{"compound": "La2ZnSi", "space_group": "No. 225", "system": "same cell size and shape as La2AgSi", "method": "DFT-r2SCAN", "density of states within about 0.2 eV of the Fermi level [states/eV per atom]": 0.616, "mean Fermi velocity [10⁵ m/s]": 4.116, "Drude plasma energy (mean over directions) [eV]": 3.794, "resistivity times mean free path, ρλ (mean over directions) [10⁻¹⁶ Ω m²]": 19.66}
{"compound": "HgPbS2", "space_group": "No. 115", "method": "DFT-HSE06", "volume [Å³/atom]": 31}
{"compound": "In2Si2S3O3", "space_group": "P1", "system": "-2% uniaxial strain along [001]", "method": "DFT-HSE06", "lattice constant a [Å]": 5.554, "lattice constant b [Å]": 5.751, "lattice constant c [Å]": 6.029, "density [g/cm³]": 4.183, "mean distance to the nearest neighbour [Å]": 1.908, "shortest distance from Si to its first shell of neighbours [Å]": 1.627}
{"compound": "tellurium trioxide", "space_group": "No. 167", "system": "-1.6% biaxial strain parallel to (10-10)", "method": "DFT (LDA)", "calculated band gap [eV]": 1.6, "lab value": "unstrained TeO3 (VF3-type rhombohedral (phase I, beta-TeO3), R-3c): band gap = 3.25 eV (powder)"}
{"compound": "TaW3CN3", "space_group": "Pmm2", "method": "DFT-r2SCAN", "volume [Å³/atom]": 10}
{"compound": "LuMgTi4Co6", "space_group": "No. 139", "method": "DFT-r2SCAN", "remark": "doubtful", "density [g/cm³]": 7.330, "mean distance to the nearest neighbour [Å]": 2.559, "lattice constant a [Å]": 4.263, "lattice constant c [Å]": 18.55, "mean distance from the Mg site to its 14 nearest neighbours [Å]": 2.903}
{"compound": "RbScGeCl6", "space_group": "No. 149", "method": "mBEEF", "formation energy [eV/atom]": -1.9}
{"compound": "Ga2NP", "space_group": "No. 160", "system": "-1.5% biaxial strain parallel to (0001)", "method": "DFT-PBEsol", "remark": "without LO-TO splitting", "highest zone-center phonon [cm-1]": 622}
{"compound": "In2Al2AsSb3", "space_group": "No. 25", "method": "rev-vdW-DF2", "remark": "doubtful: it includes the strain energy of another functional's geometry", "formation energy [eV/atom]": -0.1}
{"compound": "CaLaGa2Si2", "space_group": "P-3m1", "method": "DFT-HSE06", "calculated band gap [eV]": 0.0}
{"compound": "CaLaPt4", "space_group": "No. 216", "method": "MS-B86bl", "formation energy [eV/atom]": -1.0}
{"compound": "Cu3Zn", "space_group": "No. 25", "method": "DFT-r2SCAN", "electron-phonon coupling constant λ": 0.190, "electrons' mean free path at 300 K [nm]": 27.55}
{"compound": "Ag2HgSnS4", "space_group": "No. 121", "method": "DFT-HSE06", "calculated band gap [eV]": 1.0, "lab value": "Ag2HgSnS4 (wurtzite-stannite, Pmn21): band gap = 1.32 eV"}
{"compound": "Zr2PdGa", "space_group": "P4/mmm", "method": "DFT-PBEsol", "remark": "without LO-TO splitting", "highest zone-center phonon [cm-1]": 210}
{"compound": "Cd4ZnSTe4", "space_group": "No. 160", "method": "Stillinger-Weber (force field)", "lowest optical phonon at the zone centre (negative if imaginary) [cm⁻¹]": 31.39}
{"compound": "TiVNi6", "space_group": "Cmmm", "method": "SevenNet-0 (machine-learned potential)", "remark": "without LO-TO splitting", "highest zone-center phonon [cm-1]": 294}
{"compound": "chalcopyrite copper gallium disulfide", "method": "BEEF-vdW", "volume [Å³/atom]": 20, "lab value": "volume = 18.75 Å³/atom (diffraction)"}
{"compound": "Y2SiGeO7", "space_group": "P21/m", "method": "SOGGA11", "remark": "doubtful", "hole mass (harmonic mean over directions) [m_e]": 4.874}
{"compound": "Cs2K3NaH4F2", "space_group": "No. 5", "method": "DFT-PBEsol", "volume [Å³/atom]": 23}
{"compound": "AsOCl", "space_group": "P4/nmm", "method": "SevenNet-0+D3(BJ) (machine-learned potential)", "bulk modulus [GPa]": 39}
{"compound": "YGa2Si2", "space_group": "No. 164", "method": "PET-OMat-S (machine-learned potential)", "formation energy [eV/atom]": -0.3}
{"compound": "PbB2SeS3", "space_group": "No. 5", "method": "DFT-PBEsol", "bulk modulus [GPa]": 50}
{"compound": "MgLaGa2", "space_group": "No. 123", "method": "SCAN", "density of states within about 0.2 eV of the Fermi level [states/eV per atom]": 0.438}
{"compound": "BaPtH4", "space_group": "No. 71", "method": "DFT-PBEsol", "formation energy [eV/atom]": -0.6}